Simulation summary

Ga5In3Se5S3 (P3m1), neutral V_Se center (site 1 of 5), periodic cell with 64 atoms by HSE06+D3(BJ) → calculated width of the largest electronic gap close to EF 0.530 eV, calculated energy of the lowest unoccupied state relative to the highest occupied state 0.530 eV
Ba2CN2Br2 (C2/m), S substituting for Br, 1 in 8 by GGA-PBEsol → calculated width of the largest electronic gap close to EF 3.757 eV, calculated energy of the lowest unoccupied state relative to the highest occupied state 0.000 eV
α-PbO2-type stannic oxide (Pbcn) by HSE06 hybrid DFT → calculated width of the largest electronic gap close to EF 3.223 eV, calculated energy of the lowest unoccupied state relative to the highest occupied state 3.223 eV; vs experiment: SnO2 (Pbcn): band gap 3.74 eV (film, optical transmission)
ZnSn3Cd2O6 (Cm), neutral Cu_i center, periodic cell with 24 atoms by HSE06+D3(BJ) (remark: doubtful) → calculated width of the largest electronic gap close to EF 0.589 eV
Bi2Mg2NaK (P4mm), Te_Bi center (site 1 of 2), 1 out of 8 by rMS-RPBEl → calculated width of the largest electronic gap close to EF 0.272 eV, calculated energy of the lowest unoccupied state relative to the highest occupied state 0.000 eV
hexagonal mercury oxide, Zn_Hg center, 1 out of 12 by r2SCAN+D3(BJ) → calculated width of the largest electronic gap close to EF 1.300 eV, calculated energy of the lowest unoccupied state relative to the highest occupied state 1.300 eV; vs experiment: undoped HgO (Pnma): band gap 2.2 eV
Sn3GeSi2N8 (R3m) by evGW@r2SCAN → calculated width of the largest electronic gap close to EF 2.525 eV, calculated energy of the lowest unoccupied state relative to the highest occupied state 2.525 eV
SiN2 (Pa-3), As substituting for Si, 1 in 8 by vdW-DF-cx (remark: doubtful: the moment doesn't fit the electron count, so bands are partly filled on this k-mesh) → calculated width of the largest electronic gap close to EF 1.970 eV, calculated energy of the lowest unoccupied state relative to the highest occupied state 0.000 eV